{"compound": "hafnium diphosphide", "space_group": "Pnma", "system": "cell setting with b < a < c", "method": "r²SCAN", "length of lattice vector a [Å]": 6.477, "b lattice parameter [Å]": 3.506, "c-axis lattice parameter [Å]": 8.671, "measured": "a = 6.48, b = 3.51, c = 8.69 Å (orthorhombic PbCl2-type, single crystal, 300 K, Pnma setting, single-crystal x-ray diffraction, on the paper's own axes)"}
{"compound": "bare Co(0001) surface", "system": "reaction CoCp2 → Co(C5H5)* + C5H5* (CoCp2 = bis(cyclopentadienyl)cobalt) at a full inhibitor layer of aniline (bound by aniline → C6H6N* + ½ H2; 2.0 per nm²), cell footprint 1.47 nm², gas pressure set to 10 Pa", "method": "transition-state theory on rev-vdW-DF2//r²SCAN+rVV10", "remark": "not checked against measurements; a surface atom is drawn up, over an unknown barrier; an upper limit; from a constrained structure, not a true saddle; its electronic state is in doubt; the true top may be higher; with estimated vibrations", "log k (base 10, k in s⁻¹) for the surface reaction from the adsorbed state at 250 °C": -18.7}